- SrLaZnTaO6 (F-43m): PBEsol volume 13 Å³/atom
- Cu3Fe2VO6 (P-3m1): PBE+U volume 12 Å³/atom
- GaP (R-3m): GFN1-xTB (tight binding) volume 24 Å³/atom; vs measured: GaP (F-43m): volume 20.24 Å³/atom (diffraction)
- MoRu2Al (Fm-3m): PET-MAD-S 1.6 (machine-learned potential) volume 14 Å³/atom
- CaNaO2 (P4/mmm): PBE+D4 volume 14 Å³/atom
- ZrTaC2 (R-3m), [0001] axis strained uniaxially by -1.2%: rev-vdW-DF2 volume 12 Å³/atom
- CdZnSnO4 (Pmma): PBE volume 13 Å³/atom
- Hf3ZrTiN5 (Imm2), biaxial ε_∥ = +0.75%, (001) plane: PBE volume 12 Å³/atom